SnO2 (space group Pccn); GGA-PBE; hole mass (harmonic mean over directions) 0.515 m_e
cinnabar (HgS) (space group P3₂21), biaxial ε∥ = -1.5%, (101̄0) plane; PBE+D3(BJ); volume 23 Å³ per atom [expt.: unstrained HgS (P3221): volume 23.55 Å³/atom (diffraction)]
rhombohedral LaRbS₂ (space group R3̄m); r²SCAN; lowest optical phonon at the zone centre (negative if imaginary) 67.85 cm⁻¹
trigonal Ge₅C (space group P3m1); DFT-LDA; density of states within about 0.2 eV of the Fermi level 0.095 states/eV per atom
orthorhombic Co₃LaBa₂O₇ (space group Pmmm); vdW-DF2; energy of formation -2.4 eV per atom
trigonal ordered CdS₀.₅Se₀.₅ (space group P3m1), biaxially strained by +3% in the (112̄0) plane, cell otherwise fixed; GGA-PBE; lowest optical phonon at the zone centre (negative if imaginary) 39.23 cm⁻¹
ScTa (space group P4/mmm); DFT-LDA; density of states within about 0.2 eV of the Fermi level 1.198 states/eV per atom; mean Fermi velocity 3.548 10⁵ m/s
rhombohedral LiAsF₆ (space group R3̄), under uniaxial strain of -3% in the [112̄0] direction, other dimensions fixed; PET-OMAD-S (machine-learned potential); energy relative to the unstrained cell 1.171 meV/atom; uniaxial stress, positive in tension -1.065 GPa